Simulation summary

Q: What does HSE give for trigonal CMo2 (P-3m1, #164) (+0.75% biaxial strain in the (10-10) plane)?
A: The density of states within about 0.2 eV of the Fermi level is 0.388 states/eV per atom, the mean Fermi velocity is 7.605 10⁵ m/s, the energy relative to the unstrained cell is 2.766 meV/atom and the mean in-plane stress, positive in tension is 4.676 GPa.

Q: What does GAM give for monoclinic BaSrLaNbO6 (Cm, #8) (remark: doubtful)?
A: The mean electron effective mass is 1.42 electron masses.

Q: What does rVV10 give for monoclinic SnBrI3 (P21, #4) (at 1 GPa) (remark: without LO-TO splitting)?
A: The highest zone-center phonon frequency is 236 cm⁻¹.

Task: estimate the r²SCAN+rVV10 result for rhombohedral GeSi11C2 (R3m, #160) (-2.4% uniaxial strain along [0001]).
Answer: volume 17.1 Å³ per atom

Q: What does r²SCAN give for orthorhombic ScGe (scandium monogermanide) (Cmcm, #63)?
A: The resistivity at 300 K is 22.1 μΩ cm.

Task: estimate the SevenNet-0 (machine-learned potential) result for tetragonal TiAuZn2 (P4/mmm, #123) (remark: without LO-TO splitting).
Answer: highest zone-center phonon frequency 202 cm⁻¹

Q: What does revTPSS give for tetragonal platinum monosulfide (-1% uniaxial strain along [100])?
A: The volume is 18.5 Å³ per atom.
In the lab, unstrained PtS (P42/mmc) shows a volume of 18.36 Å³/atom (diffraction).

Q: What does GGA-PBEsol give for tetragonal Zn4GeSe5 (I4, #79)?
A: The calculated smallest direct gap is 0.958 eV.